With PBE+D3, we obtain for Li3NiCoMnO6 (space group C2) (remark: without LO-TO splitting) a highest zone-center phonon frequency of 579 cm⁻¹.

With rev-vdW-DF2, we obtain for TaNi3 (space group P21/m) a lattice constant a of 4.519 Å, a lattice constant b of 5.096 Å, a lattice constant c of 8.600 Å and a cell angle β of 100.78 degrees. As measured, TaNi3 (P21/m) has a = 4.532, b = 5.125, c = 8.632 Å (quoted cell, on the paper's own axes).